Calculated properties

## ZrAl₂BaO₆ [P4/mmm, No. 123], at 10 GPa
MACE-MPA-0 (machine-learned potential) results
mean atomic volume: 10.3 A^3/atom

## ZnMgSi₂N₄ [Pc, No. 7], -1.2% uniaxial strain along [010]
PET-OMat-S (machine-learned potential) results
mean atomic volume: 10.6 A^3/atom

## Sn₃Si [P-4m2, No. 115]
GFN1-xTB (tight binding) results
mean atomic volume: 30.6 A^3/atom

## Cs₂Ge₂Br₃I₃ [Pmmm, No. 47], at 1.5 GPa
PET-OMat-S (machine-learned potential) results
mean atomic volume: 37.1 A^3/atom

## thortveitite-type Y₂Si₂O₇
PET-OMat-S (machine-learned potential) results
mean atomic volume: 13.3 A^3/atom
measured: volume 12.92 Å³/atom (280 K, diffraction)

## Cd2MgSSe2 [I-4m2]
r²SCAN results
mean atomic volume: 26.8 A^3/atom

## AlInB₂N₄ [P3m1, No. 156]
PBE+D3(BJ) results
mean atomic volume: 10.7 A^3/atom

## LiYS₂O₈ [Amm2, No. 38]
LDA results
mean atomic volume: 11.2 A^3/atom

## PbBa₂O₄ [Pbam, No. 55]
r²SCAN results
mean atomic volume: 17.9 A^3/atom
measured: PbBa2O4 (I4/mmm): volume 17.44 Å³/atom (diffraction)

## HfS₂ [P4₂/nmc, No. 137]
MACE-MPA-0 (machine-learned potential) results
mean atomic volume: 20.6 A^3/atom

## AlTa₈ZrC₆ [P-6m2, No. 187]
SevenNet-l3i5 (machine-learned potential) results
mean atomic volume: 13.4 A^3/atom

## PdLi₂H₄ [I4/mmm, No. 139], -1.5% biaxial strain in the (001) plane
r²SCAN results
mean atomic volume: 9.2 A^3/atom